Simulation summary

O3-LiMoO2
functional: DFT (PBEsol)
cell volume per atom: 9 Å³ per atom

GaAlNP [Pmm2]
functional: DFT (r2SCAN)
cell volume per atom: 15 Å³ per atom

CsCl-type RuSc
functional: SevenNet-l3i5 (machine-learned potential)
cell volume per atom: 17 Å³ per atom
experiment: volume 16.43 Å³/atom (diffraction)

PdCo3GeSi3 [R3]
functional: DFT (PBE)
cell volume per atom: 12 Å³ per atom

In2Ga3P5 [R3m]
functional: DFT (r2SCAN)
cell volume per atom: 22 Å³ per atom

CaMgAsI [Pmm2], +2% biaxial strain in the (001) plane
functional: PET-OMat-S+D3(BJ) (machine-learned potential)
cell volume per atom: 36 Å³ per atom

ZrTi2Nb2N5 [R3m], -2.4% uniaxial strain along [0001]
functional: DFT (PBEsol)
cell volume per atom: 10 Å³ per atom

Pb3NbZr2O9 [Cmmm], at 12 GPa
functional: DFT (PBEsol)
cell volume per atom: 13 Å³ per atom

CuBiVO4 [P4322]
functional: PBE+U
cell volume per atom: 15 Å³ per atom

TaNb4VN6 [P-6], -1% uniaxial strain along [1-100]
functional: DFT (PBEsol)
cell volume per atom: 11 Å³ per atom

wurtzite BAs [P63mc], -1.2% biaxial strain in the (0001) plane
functional: MACE-MPA-0 (machine-learned potential)
cell volume per atom: 14 Å³ per atom
experiment: unstrained BAs (F-43m): volume 13.63 Å³/atom (diffraction)

WMoS4 [P-3m1], -2% biaxial strain in the (0001) plane
functional: PBE+D3(BJ)
cell volume per atom: 17 Å³ per atom